Simulation summary

Crystal & Symmetry & Theory & Remark & Volume [Å³/atom] & lab value \\
\hline
ordered Ga0.5Al0.5Sb & P3m1 & SevenNet-l3i5 (machine-learned potential) & - & 30.0 & - \\
BaSrZrRuO6 & Cm & LDA & doubtful & 12.9 & - \\
Hf2Mo2CN & Cmmm & PBEsol & - & 13.7 & - \\
Sr2AsH & P4/mmm & MACE-MPA-0 (machine-learned potential) & - & 26.3 & - \\
Li3AgPCl & R3m & PBEsol & - & 19.6 & - \\
Pb4TeSe3 & Pm-3m & rev-vdW-DF2 & - & 30.8 & - \\
rock-salt TiC & Fm-3m & r2SCAN & - & 10.1 & volume 10.13 Å³/atom (diffraction) \\
RuIr & P-6m2 & PBEsol & - & 13.7 & - \\